Simulation summary

| Formula | Space group | expt. | Method | Average volume per atom [Å³ per atom] |
|---|---|---|---|---|
| orthorhombic Zn5Mn3 | Cmmm | - | r2SCAN+rVV10 | 13.9 |
| monoclinic BaSb2Se4 | P21/c | volume = 29.31 Å³/atom (diffraction) | r2SCAN meta-GGA | 30.6 |
| orthorhombic ZrPbF6 | Cmme | - | r2SCAN meta-GGA | 14.1 |
| tetragonal Bi4Pr5Te | I4/m | - | r2SCAN meta-GGA | 34.8 |
| monoclinic Sn2Pd3Ca | C2/m | - | r2SCAN meta-GGA | 20.5 |
| hexagonal SnZr2N | P63/mmc | - | r2SCAN meta-GGA | 17.3 |
| tetragonal Pd2DySi2 | I4/mmm | - | r2SCAN meta-GGA | 16.9 |
| Ti6Cr7 | R-3m | - | r2SCAN meta-GGA | 13.8 |